First-principles data

PET-OMat-S (machine-learned potential) gives Ge3Si3N8 [R-3m] an elastic modulus C44 of 176.8 GPa, a Poisson's ratio (Voigt–Reuss–Hill average) of 0.186, a Vickers hardness (empirical model) of 30.14 GPa, an aggregate compressional wave velocity VP of 9.882 km/s, a transverse acoustic velocity vT in polycrystalline form of 6.138 km/s and a Debye temperature from elastic constants of 958.9 K. PBE+D3(BJ) gives an iodine-for-selenium substitution (next to 3 Ga) in GaTlSSe [P3m1] (on 1 of 8 sublattice sites) a unit cell dimension a of 3.912 Å, a c-axis length of 15.95 Å, an average of the 3 shortest interatomic distances from the doping site of 2.814 Å and a per-atom volume change ΔV/V0 of 1.912 %. PBE gives a neutral S vacancy in NiS [P42/mmc] (32-atom cell, S-rich) a formation energy of 2.4 eV. PBEsol gives the (11-20) face of tungsten molybdenum nitride WMo₂N₃ [P-6m2] (5.7 Å thick film) an electronic DOS in a window of about ±0.2 eV centered on the Fermi energy of 0.420 states/eV per atom. r2SCAN gives a sheet of orthorhombic GeS [Pnma] (1 layer) a calculated minimum direct energy gap of 2.017 eV. Experimentally, bulk GeS (Pnma) has a smallest direct gap of 1.59 eV (single crystal, 295 K, photoreflectance). r2SCAN predicts that the lanthanum yttrium tantalum oxide LaY₂TaO₇ [Cmcm] has a directionally averaged hole effective mass (harmonic mean) of 1.954 mₑ. r2SCAN predicts that Ru substituting for Ta (site 1 of 2) in TaNbC2 [P-6m2] (1 in 9) has a substitution energy of 2.4 eV. PBE gives a 2D sheet of CrTiBr₂Cl₄ (remark: doubtful: it includes the strain energy of another functional's geometry) a formation energy of -1.3 eV per atom. PBEsol gives TiNbO4 [I-4m2] a total magnetic moment per atom of 0.1 Bohr magnetons per atom. HSE06 gives the lead tin selenide PbSnSe₂ [R-3m] a calculated minimum direct energy gap of 0.214 eV. LDA gives a neutral vacancy on the nitrogen sublattice (next to 4 In and 2 Y) in yttrium indium nitride YIn₃N₄ [Pm-3m] (32-atom host supercell) an electronic DOS in a window of about ±0.4 eV centered on the Fermi energy of 0.137 states/eV per atom. PBEsol+D3(BJ) gives the magnesium zinc oxide MgZn₄O₅ [R3m] a modulus of rigidity (Hill average) of 31.32 GPa, a Hill-averaged Young's modulus of 87.53 GPa, an elastic modulus C11 of 204.7 GPa and an elastic modulus C12 of 117.9 GPa.